In4Sb3P in P-43m by PBEsol → formation energy -0.08 eV per atom
CrGdB₃C in Pbam by PBE+U → formation energy -0.41 eV per atom
AlGaO₃ in R32 by SevenNet-l3i5+D3(BJ) (machine-learned potential) → formation energy -2.50 eV per atom
RuCo2TiSi8 in Pmmm by PBEsol → formation energy -0.46 eV per atom
HfCu in Cm by PW91 (remark: doubtful: it includes the strain energy of another functional's geometry) → formation energy -0.12 eV per atom
V₃HfBa₄O₁₂ in Cmmm by PBE+U → formation energy -3.08 eV per atom
Ca3Mn2O8 in R-3m by r2SCAN → formation energy -2.51 eV per atom
HfZr₂CN₂ in P3m1 by PBEsol (remark: doubtful: it includes the strain energy of another functional's geometry) → formation energy -1.66 eV per atom
SnSiO₄ in Pmma by SevenNet-l3i5 (machine-learned potential) → formation energy -1.95 eV per atom
Pt₃Ti₅Si₈ in Pm by PBEsol → formation energy -0.67 eV per atom
PtFe in Pm3̄m by AM05 (remark: not the ground state; doubtful: it includes the strain energy of another functional's geometry) → formation energy -0.01 eV per atom [observed: PtFe (P4/mmm): formation enthalpy -45.9 kJ/mol, or -0.238 eV per atom (give or take 0.02)]
WMn₆Ca₄O₁₆ in Fmm2 by PBE+U → formation energy -2.35 eV per atom
MoTa₃Hf₂C₆ in Cm by optB88-vdW (remark: doubtful: it includes the strain energy of another functional's geometry) → formation energy -0.75 eV per atom
Ni₃Tb₃Ge₄ in I4̄3d by PBE → formation energy -0.60 eV per atom
MoMnCoAl in P-43m by PBE → formation energy -0.23 eV per atom
Mg₂Hg₂S₃Se in P3m1 by PBEsol → formation energy -0.77 eV per atom